First-principles data

alpha-NaS, (10-10) facet, 11.1 Å film
functional: DFT (PBEsol)
E_vac − E_CBM: 3.56 eV

ordered GeS0.5Se0.5 (Pmc21), freestanding sheet, 2 layers
functional: DFT (r2SCAN)
E_vac − E_CBM: 3.45 eV

tungstenite (WS2) (P63/mmc), freestanding sheet, 4 layers
functional: rev-vdW-DF2
E_vac − E_CBM: 4.26 eV
measured: WS2 (R3m): electron affinity = 3.62 eV (film, 1 layer, inverse photoemission with UPS)

ordered Hf0.75Ti0.25Se2 (C2/m), freestanding sheet, 1 layer
functional: PBE+D3(BJ)
E_vac − E_CBM: 5.22 eV

cadmium oxide (CdO) (Fm-3m), (001) facet, 14.1 Å film
functional: DFT (r2SCAN)
E_vac − E_CBM: 4.82 eV

MgHgSeTe (R3m), (11-20) surface, 11.1 Å film
functional: hybrid DFT (HSE06)
E_vac − E_CBM: 4.11 eV

tin platinum selenide (SnPtSe4) (C2/m), freestanding sheet, 2 layers
functional: DFT-LDA
E_vac − E_CBM: 5.08 eV

wulfenite (PbMoO4) (I41/a), (001) facet, 12.3 Å film
functional: DFT (PBE)
E_vac − E_CBM: 4.40 eV